Task: estimate the DFT-PBEsol result for orthorhombic CoZnSiO4 (space group #74) (+2% biaxial (100) strain at constant perpendicular cell length).
Answer: net magnetic moment 0.0 μB per atom

Task: estimate the DFT-PBEsol result for orthorhombic W2CoB2 (space group #71) (-0.5% uniaxial deformation along [100]).
Answer: volume 10 Å³ per atom
Measurements on unstrained W2CoB2 (Immm) find a volume of 10.26 Å³/atom (diffraction).

Task: estimate the MACE-MPA-0+D3(BJ) (machine-learned potential) result for ZrTiS2Se2 (space group P3m1).
Answer: bulk modulus 44 GPa

Q: What does DFT-PBE give for trigonal YAuOTe (space group #156)?
A: The density of states within about 0.2 eV of the Fermi level is 0.305 states/eV per atom and the mean Fermi velocity is 2.962 10⁵ m/s.

Q: What does DFT-PBE give for NaLaTi2O6 (space group P4/mmm)?
A: The mean electron effective mass is 0.60 electron masses.

Task: estimate the DFT (LDA) result for VTa2NbC4 (space group Pmm2) (-0.75% uniaxial strain along [100]).
Answer: volume 10 Å³ per atom

Task: estimate the MACE-MPA-0+D3(BJ) (machine-learned potential) result for β-germanium(IV) nitride ((0001) in-plane biaxial strain of +3%).
Answer: volume 13 Å³ per atom

Task: estimate the DFT-PBEsol result for SnWO5 (space group Pmc21) (-1% uniaxial strain along [001]).
Answer: static dielectric constant 9

Task: estimate the r2SCAN+rVV10 result for 1T-molybdenum(IV) telluride.
Answer: density of states within about 0.2 eV of the Fermi level 0.342 states/eV per atom and mean Fermi velocity 3.425 10⁵ m/s

Task: estimate the HSE06@PBE result for orthorhombic Sn2AsF (space group #31) (remark: doubtful: the step to a band edge, which was taken from another method's bands, may not hold here).
Answer: calculated smallest direct gap 1.153 eV

Task: estimate the DFT-r2SCAN result for tetragonal Cs2RbMn2F7 (space group #139).
Answer: largest spin moment on one atom 4.600 μB

Task: estimate the DFT (LDA) result for orthorhombic HfTaSiGe (space group #31) (remark: doubtful: it includes the strain energy of another functional's geometry).
Answer: formation energy -0.3 eV per atom

Task: estimate the LAK result for tetragonal PtFe3 (space group #123) (lattice fixed to that of MnFe3).
Answer: calculated band gap 0.0 eV

Task: estimate the HSEsol result for a two-dimensional structure of Pb3GeSSe2Te (uniaxially strained by +1.5% along a shortest lattice vector, transverse dimensions unchanged).
Answer: calculated smallest direct gap 1.577 eV

Task: estimate the DFT-PBEsol result for orthorhombic FePtNi6 (space group #63) ((010) in-plane biaxial strain of +1.5%).
Answer: lattice constant a 7.210 Å, lattice constant b 9.918 Å, lattice constant c 5.096 Å, density 10.99 g/cm³, mean distance to the nearest neighbour 2.462 Å and shortest distance from Fe to its first shell of neighbours 2.420 Å

Q: What does LAK give for orthorhombic InGaNSb (space group #25) (remark: doubtful: it includes the strain energy of another functional's geometry)?
A: The formation energy is 0.0 eV per atom.

Q: What does DFT-r2SCAN give for CdZnTe2 (space group P3m1)?
A: The lattice constant a is 4.459 Å, the lattice constant c is 7.394 Å, the density is 5.647 g/cm³, the mean distance to the nearest neighbour is 2.701 Å, the shortest distance from Te to its first shell of neighbours is 2.652 Å and the longest distance from Te to its first shell of neighbours is 2.827 Å.

Task: estimate the GFN1-xTB (tight binding) result for a sheet of MoSSe (-2% biaxial strain in its plane).
Answer: lowest optical phonon at the zone centre (negative if imaginary) 179.6 cm⁻¹

Q: What does DFT-PBEsol give for HfGeSi2O8 (space group I-4m2)?
A: The mean electron effective mass is 0.37 electron masses.

Task: estimate the DFT-PBEsol result for rhombohedral LiCoOSe (space group #160).
Answer: hole mass (harmonic mean over directions) 3.354 m_e, shear modulus (Hill average) 19.10 GPa, Young's modulus (Hill average) 51.17 GPa, elastic constant C11 171.0 GPa and elastic constant C12 54.09 GPa

Task: estimate the PBE+U result for Mn2Ni2W2O9 (space group P-3c1).
Answer: lattice constant a 5.266 Å and lattice constant c 14.37 Å

Q: What does DFT-PBE give for Au (space group Fm-3m)?
A: The volume is 18 Å³ per atom.
Experiment gives it a volume of 16.88 Å³/atom (293 K, diffraction).

Q: What does PBE+U give for Gd3YV4O16 (space group C222)?
A: The lattice constant a is 6.405 Å, the lattice constant b is 10.30 Å and the lattice constant c is 10.30 Å.

Task: estimate the PBE+D3(BJ) result for rhombohedral Cs2CdS2O6 (space group #166).
Answer: mean electron effective mass 0.58 electron masses

Task: estimate the SevenNet-l3i5+D3(BJ) (machine-learned potential) result for LaLiH2F2 (space group R3m).
Answer: volume 12 Å³ per atom

Q: What does GFN1-xTB (tight binding) give for monoclinic GeSi2N4 (space group #6) ((100) in-plane biaxial strain of -3.6%)?
A: The mean electron effective mass is 1.10 electron masses.

Task: estimate the DFT-PBE result for tetragonal InBAs2 (space group #115) ((001) in-plane biaxial strain of +4.5%).
Answer: calculated band gap 0.0 eV

Q: What does DFT-PBEsol give for cubic ScPb2PS6 (space group #225) (external pressure of 8 GPa)?
A: The lattice constant a is 9.088 Å, the density is 6.041 g/cm³, the mean distance to the nearest neighbour is 2.393 Å, the shortest distance from Sc to its first shell of neighbours is 2.385 Å, the longest distance from Sc to its first shell of neighbours is 2.385 Å and the change in volume is -8.376 %.

Q: What does DFT (LDA) give for trigonal AlBN2 (space group #156)?
A: The calculated band gap is 2.0 eV.

Task: estimate the DFT-PBE result for rhombohedral CoNiC2O6 (space group #148).
Answer: mean electron effective mass 3.13 electron masses

Q: What does DFT-PBE give for orthorhombic Nb9Os4Fe2 (space group #35)?
A: The lattice constant a is 13.86 Å, the lattice constant b is 13.86 Å and the lattice constant c is 5.091 Å.

Task: estimate the SevenNet-l3i5 (machine-learned potential) result for LaInGa2S6 (space group P4/mmm) (remark: doubtful: it relaxed to a cell whose proportions differ from the given one's by over 8%).
Answer: lowest optical phonon at the zone centre (negative if imaginary) -101.5 cm⁻¹